Computed values

DFT-HSE06 run on intermetallic WCu3 in Pm-3m, in the unit cell of WRu3 finished: magnetic moment per atom = 0.53 μ_B/atom
LDA (VWN) run on intermetallic Mg2Co3Ga in R-3m, -2% equibiaxial strain in (0001) finished: magnetic moment per atom = 0.58 μ_B/atom
DFT (LDA) run on Sn4SSeTe2 in Pmm2 finished: V/N = 27.4 Å3/atom
SCAN run on PdTeSe in Pmn21 finished: near-Fermi-level density of states (DOS, window half-width ≈ 0.2 eV) = 0.491 states/eV per atom, total-energy difference E − E_P3m1 = 56.65 meV per atom
PBEsol0 run on MgMn3STe3 in Amm2 (remark: not the ground state) finished: magnetic moment per atom = 1.88 μ_B/atom
DFT-PBEsol run on Mg5S2Te3 in I-4m2 (remark: without LO-TO splitting) finished: maximum zone-center phonon frequency (no LO-TO splitting) = 331 cm⁻¹
DFT-PBEsol run on intermetallic Ba2GaSn in Amm2 (remark: doubtful) finished: total EPC strength λ = 0.860, electronic mean free path ℓ at 300 K = 1.628 nm
PET-OMat-S (machine-learned potential) run on B4NP2Sb in P3m1 finished: single-crystal elastic constant C11 = -952.0 GPa, single-crystal elastic constant C12 = 1288 GPa, single-crystal elastic constant C13 = 60.31 GPa, single-crystal elastic constant C33 = 394.9 GPa, single-crystal elastic constant C44 = -89.80 GPa
HISS run on intermetallic SrNiAuCd in R3m, +4.5% equibiaxial strain in (11-20) (remark: doubtful) finished: energy difference ΔE with respect to the unstrained lattice = 20.21 meV per atom
DFT-r2SCAN run on cubic calcium hexafluorozirconate in Fm-3m (remark: without LO-TO splitting) finished: maximum zone-center phonon frequency (no LO-TO splitting) = 629 cm⁻¹; vs measured: highest zone-centre phonon = 637 cm⁻¹ (powder, 295 K, micro-Raman)
SevenNet-l3i5 (machine-learned potential) run on Pb2AlTaO6 in Fm-3m, -3% biaxial strain in the (001) plane finished: V/N = 12.1 Å3/atom
PBEsol+SOC run on barium cobalt oxide (Ba3CoO6) in C2/m finished: near-Fermi-level density of states (DOS, window half-width ≈ 0.2 eV) = 0.676 states/eV per atom, largest single-site spin moment (m_max) = 1.508 μB, maximum absolute site-resolved orbital moment m_orb = 0.033 μB